With DFT-r2SCAN, we obtain for Ti4Cu2O in Fd-3m (no spin) a V/N of 13.2 Å³/atom. When Ti4Cu2O (Fd-3m) is measured, the volume is 13.35 Å³/atom (diffraction).

Calculations on AlO4Ta in Pbcn with DFT-r2SCAN yield a shear modulus G of 143 GPa and a Young modulus of 363 GPa.

With r2SCAN+U, we obtain for Mn2O6PSb in Pnma a largest atomic magnetic moment of 4.13 Bohr magnetons, a net magnetization of 0.00 T and a FM stabilisation energy against the most favourable competing order of -9 meV per magnetic atom.

With DFT-r2SCAN, we obtain for TiAl2 in Cmmm a net magnetization of 0.00 μB per atom.

Calculations on Ti2TaSi2 in P4/mbm with the RPA on formation and cohesion (on r2SCAN's orbitals) yield an atomisation energy per atom within the random phase approximation (RPA) of 5.95 eV/atom.

Calculations on O4SnV in I4_1md with the RPA on the spins' coupling (on r2SCAN+U's orbitals) (remark: too small to rank the orders) yield a RPA energy difference ΔE = E(AFM) − E(FM) of 0.0 meV per magnetic atom.

Calculations on Ba2Mg3H10 in C2/m with DFT-HSE06 yield a calculated minimum direct energy gap of 4.48 eV and a calculated Eg^SOC of 4.03 eV.

Calculations on a (211) slab of O20Sb12Zr in I23 with DFT-r2SCAN (remark: perhaps lowered by a distortion) yield a surface energy of 0.23 J/m2.

Calculations on Gd3Co2Ge4 in C2/m with r2SCAN+DMFT at 600 K with a fixed double counting, paramagnetic yield a calculated paramagnetic-phase band gap from dynamical mean-field theory of 0.0 eV, a mass enhancement m*/m from DFT+DMFT of 1.30, a DMFT Sommerfeld coefficient per mole of formula units of 16.2 mJ/(mol K²), a largest single-axis instantaneous local moment from dynamical mean-field theory of 1.44 Bohr magnetons and a largest long-time local moment (z component, paramagnetic DMFT) of 0.30 Bohr magnetons.

With DFT-r2SCAN, we obtain for AlCoMn2 in F-43m a bulk modulus K of 105 GPa.

With DFT-HSE06, we obtain for Ca4MgO5 in C2/m a calculated energy gap of 5.60 eV.

With r2SCAN+rVV10, we obtain for Na4S8Sn3 in C2/c an E_form of -0.91 eV/atom.